formula, symmetry, case, method, remark, result, experiment
aluminum(III) oxide, Ia-3, at the lattice parameters of Mn2O3, DFT-PBEsol, -, computed minimum vertical band gap 4.057 eV, "unstrained Al2O3 (α, R-3c): band gap 8.8 eV (direct)"
RuCo2NiSi8, R3m, +0.75% biaxial strain in the (0001) plane, DFT-PBE, -, a 3.837 Å; length of lattice vector c 38.44 Å; crystal density 5.106 g cm⁻³; mean NN distance 2.322 Å; shortest Ru–neighbor distance in the first coordination shell 2.409 Å; first-shell Ru bond distance (max.) 2.554 Å, -
copper silver sulfide, Cmcm, "biaxial ε_∥ = +1.5%, (100) plane", PET-MAD-S 1.6 (machine-learned potential), -, volume 18.3 A^3/atom, unstrained AgCuS (Cmcm): volume 18.00 Å³/atom (diffraction)
AuCuPd, P2/m, +1.2% shear deformation between [100] and [010], EAM (force field), doubtful: it relaxed to a cell whose proportions differ from the given one's by over 8%, elastic strain energy 0.293 meV atom⁻¹; shear stress component 0.530 GPa, -
ordered Ge1.5Si1.5N4, Cc, "biaxial ε_∥ = +1.2%, (001) plane", DFT (LDA), -, effective mass of electrons 0.41 m₀, -
ordered NiGe0.125Si0.875, Cm, -, DFT-PBEsol, -, density of electronic states g(E) within roughly 0.4 eV on either side of the Fermi level 0.277 states/eV per atom, -
Ba2ZrHfO6, Fm-3m, -, SCAN, doubtful: it includes the strain energy of another functional's geometry, relative energy E_rel (reference: P4/mmm structure) -1.28 meV atom⁻¹, -
ScMn2AlC, P4/mmm, spins antiparallel between neighbouring (110) planes, DFT-PBEsol, -, crystal density 5.047 g cm⁻³; mean NN distance 2.125 Å, -
Sr2Cr2SiO7, P21, -, PBE+U, -, net magnetization 0.00 μ_B/atom, -
Mg3Fe4Al2, P-1, -, DFT-PBE, -, a 5.009 Å; lattice parameter b 5.009 Å; length of lattice vector c 12.22 Å, -
Cu2P2S7, C2/m, -, DFT-PBEsol, -, volume 19.9 A^3/atom, -
CaMg9Co2, P6/mmm, "ε_[1-100] = +1.6%, uniaxial", CHGNet 0.3.0 (machine-learned potential), -, volume 22.0 A^3/atom, -
GeBi2S2Te2, I-4m2, -, DFT-PBE, -, crystal density 6.686 g cm⁻³; mean NN distance 2.862 Å; a 6.019 Å; length of lattice vector c 11.11 Å; mean distance between the bismuth site and the 6 closest atoms 3.014 Å, -
Sr2GaNbO6, P4/mmm, -, DFT (LDA), -, crystal density 5.970 g cm⁻³; mean NN distance 2.080 Å; a 3.920 Å; length of lattice vector c 7.854 Å; mean distance between the gallium site and the 6 closest atoms 1.972 Å, -
Er2MnB4, Ibam, -, DFT-PBE, -, volume 14.9 A^3/atom, -
Tl2NiC2O6, R-3, -, PBE+U, -, net magnetization 0.18 μ_B/atom, -
SnPb5Si2, P3m1, -, PET-OMat-S (machine-learned potential), -, lowest optical phonon frequency at Γ (imaginary shown as negative) 16.30 cm-1, -
Ti2NbMoN4, P3m1, -, DFT-PBE, -, volume 10.2 A^3/atom, -
Sr4SbNbO8, C2/m, -, DFT-PBE, -, mean distance between the antimony site and the 6 closest atoms 2.239 Å, -
Sn2GeSi, Pmm2, +1.5% biaxial strain in the (001) plane, DFT (LDA), -, elastic strain energy 3.782 meV atom⁻¹; ⟨σ_∥⟩ (tension positive) 1.474 GPa, -
beta-NiGa, -, -, DFT-PBEsol, -, density of electronic states g(E) within roughly 0.2 eV on either side of the Fermi level 0.429 states/eV per atom; average Fermi velocity 6.987 10⁵ m/s, -
SnSSe, Cm, -, PET-OMat-S (machine-learned potential), -, formation energy per atom -0.36 eV atom⁻¹, -
ordered PbGe0.5Sn0.5, P3m1, at 4 GPa, DFT-PBEsol, -, volume 31.6 A^3/atom, -
cubic caesium tin bromide, Pm-3m, "under biaxial strain of +2.4% in the (001) plane, other dimensions fixed", DFT-PBEsol, -, computed band gap 0.45 eV, -
MgLa2Ge2, P4/mbm, -2% uniaxial strain along [110], DFT-PBEsol, -, volume 24.9 A^3/atom, -
trilithium bismuthide, P63/mmc, -, DFT-r2SCAN, -, crystal density 4.804 g cm⁻³; mean NN distance 2.837 Å; a 6.135 Å; length of lattice vector c 4.873 Å; mean distance between the lithium site and the 12 closest atoms 3.057 Å, Li3Bi (Fm-3m): density 5.03 g/cm³ (X-ray density)
MgZnBi4O12, Pm, "biaxial ε_∥ = +0.8%, (001) plane", PET-OMat-S+D3(BJ) (machine-learned potential), -, volume 13.8 A^3/atom, -
Bi4PO4I, C2/m, "biaxial ε_∥ = +1.5%, (001) plane", DFT-PBEsol, -, elastic strain energy 3.315 meV atom⁻¹; ⟨σ_∥⟩ (tension positive) 1.967 GPa, -
TaO2F, P42/mmc, at 3 GPa, HSE06@PBE, -, computed band gap 3.92 eV, "TaO2F (perovskite-type with empty A site, Pm-3m) at ambient pressure: band gap 4.1 eV (powder, diffuse reflectance)"
ordered In0.25Ga0.75N, Cm, "biaxial ε_∥ = +0.5%, (100) plane", CHGNet 0.3.0 (machine-learned potential), -, elastic strain energy 0.452 meV atom⁻¹; ⟨σ_∥⟩ (tension positive) 1.188 GPa, -
In2GaAl2Sb5, R3m, -, PET-MAD-S 1.6 (machine-learned potential), -, bulk modulus B_0 46 GPa, -
TiMnSi2, Pmn21, -, DFT (LDA), -, net magnetization 0.20 μ_B/atom, -